Q: What does DFT-r2SCAN give for KVF2Cl2 (P4/mmm)?
A: The calculated bandgap energy is 0.0 eV.

Task: estimate the DFT-r2SCAN result for Mn2FeIn (F-43m) (remark: not the ground state).
Answer: magnetic moment 2.6 μB per atom

Task: estimate the DFT-r2SCAN result for TiCu3 (Fm-3m) (cell parameters taken from VCu3).
Answer: electronic density of states near the Fermi level (within about 0.2 eV) 0.644 states/eV per atom and average band velocity magnitude at EF 3.611 10⁵ m/s

Q: What does SevenNet-l3i5 (machine-learned potential) give for GdAuF6 (R-3) (remark: doubtful: it relaxed to a cell whose proportions differ from the given one's by over 8%; without LO-TO splitting)?
A: The highest phonon wavenumber at q = 0 (without LO–TO splitting) is 491 cm^-1.

Task: estimate the LAK result for ZrTaMo2Ge2 (P4mm).
Answer: calculated bandgap energy 0.0 eV

Q: What does DFT-HSE06 give for Ba2Cu2STeSe (Cm)?
A: The calculated minimum direct energy gap is 1.883 eV.

Task: estimate the AK13 result for PtSnSeS2 (C2/m).
Answer: reciprocal of the direction-averaged inverse hole effective mass 1.218 m₀

Task: estimate the Tersoff (force field) result for ordered Ge0.25Si0.75 (I-42d) (-3% axial strain in the [100] direction) (remark: without LO-TO splitting).
Answer: highest phonon wavenumber at q = 0 (without LO–TO splitting) 531 cm^-1
When Ge0.25Si0.75 (diamond-type random alloy, Fd-3m) is measured, the highest zone-centre phonon is 502 cm⁻¹ (film, 300 K, Raman scattering).

Q: What does DFT-PBEsol give for AgBSe2 (Cc) (under an applied pressure of 4 GPa)?
A: The V/N is 19 Å3/atom.

Q: What does DFT-PBEsol give for Sc3ZnC (Pm-3m)?
A: The lowest optical-branch frequency at the BZ center (negative for an imaginary mode) is 114.3 cm^-1.

Q: What does DFT-PBEsol give for W2AuPd3 (Pmm2) (+2.4% axial strain in the [001] direction)?
A: The electronic density of states near the Fermi level (within about 0.2 eV) is 0.526 states/eV per atom, the strain-induced change in total energy is 8.469 meV atom⁻¹ and the tension-positive uniaxial stress is 7.234 GPa.

Task: estimate the r2SCAN+D3(BJ)+SOC result for RbZnScBr6 (P312).
Answer: formation energy from the elements -1.8 eV atom⁻¹